1. BaMnO3 [P63mc], spins alternating (0001) planes: DFT (PBEsol) V/N 13.1 Å3/atom [experiment: BaMnO3 (P63/mmc): volume 13.03 Å³/atom (diffraction)]
2. FeCoPdAu [#47]: SevenNet-l3i5 (machine-learned potential) V/N 14.2 Å3/atom
3. ZrTa4C5 [#166], +3% (0001) biaxial strain: PET-OMAD-S (machine-learned potential) V/N 11.6 Å3/atom
4. W2Mo2SeTe7 [#156]: rev-vdW-DF2 V/N 24.8 Å3/atom
5. NaCu2 [#191]: SevenNet-l3i5 (machine-learned potential) V/N 15.7 Å3/atom
6. SnPbZrTiO6 [Imm2], -1.2% biaxial strain in the (001) plane: DFT (PBEsol) V/N 13.4 Å3/atom
7. In8SnSiO16 [#2], under 6 GPa: CHGNet 0.3.0+D3(BJ) (machine-learned potential) V/N 12.7 Å3/atom
8. AuIn2 [#225]: optB88-vdW V/N 25.0 Å3/atom [experiment: volume 22.91 Å³/atom (diffraction)]